Simulation summary

At the WC level, Ni4PdPtRu2 (Pmm2, no. 25) (lattice fixed to that of Fe2PtPdNi4) shows a DOS within ~0.2 eV of E_F of 1.665 states/eV per atom.

At the DFT-PBEsol level, AlBi2MnO6 (R3, no. 146) shows a mean atomic volume of 12 Å^3/atom.

According to DFT-r2SCAN, As2In4NSb (R3m, no. 160) ([0001] axis strained uniaxially by -3%) has a lattice parameter a of 4.232 Å, a lattice constant c of 40.66 Å, a density of 5.886 g cm⁻³, a nearest-neighbor distance averaged over all atoms of 2.477 Å, a shortest center-to-vertex distance in the Sb coordination polyhedron of 2.727 Å and a distance from antimony to the furthest atom in its first coordination sphere of 2.788 Å.

According to DFT-PBEsol, UWB4 (Cmmm) has a magnetic moment per atom of 0.1 μB/atom.

According to DFT (LDA), AsTa (P63/mmc, no. 194) has a theoretical bandgap energy of 0.0 eV.

According to rev-vdW-DF2, PbS (Cmcm, no. 63) (at 2 GPa) has a strong-absorption edge at α = 10 × 10⁴ cm⁻¹ of 1.609 eV, a reflectance at 589 nm of 47.85 %, an index of refraction at 589 nm of 5.118, an index of refraction at 193 nm of 0.956 and a k (193 nm) of 2.018. As measured, PbS (Fm-3m) at ambient pressure has a refractive index of 4.24 (at 1900 nm).

At the DFT-HSE06 level, stannite Cu2CdGeSe4 (I-42m) (+1.2% uniaxial strain along [110]) shows a theoretical bandgap energy of 0.8 eV. Experiment gives unstrained Cu2CdGeSe4 (tetragonal stannite, I-42m) a band gap of 1.2 eV (single crystal, 300 K, optical absorption).

According to DFT-PBEsol, Co7FeSnTa3 (R3m, no. 160) has a DOS within ~0.4 eV of E_F of 1.257 states/eV per atom, a DOS spin polarization near E_F of -22.23 % and a highest spin moment of any atom of 1.604 μ_B.

At the DFT (LDA) level, Hf2O8SiZr (P-42m, no. 111) (remark: doubtful) shows a hole effective mass (harmonic mean over directions) of 2.748 mₑ.

According to DFT-HSE06, AsHInRb (P63mc, no. 186) has a C33 of 36.90 GPa, a C44 of 18.14 GPa, a Poisson's ratio (Voigt–Reuss–Hill average) of 0.231, a polycrystalline longitudinal sound velocity of 3.558 km/s, a speed of sound (shear waves, polycrystal) of 2.103 km/s and a Debye characteristic temperature from elastic data of 232.5 K.

According to DFT-PBEsol, Al2FeV (Cccm, no. 66) has a magnetic moment per atom of 0.4 μB/atom.

At the DFT (LDA) level, AgNb3 (Pm-3n, no. 223) shows a DOS within ~0.2 eV of E_F of 1.420 states/eV per atom.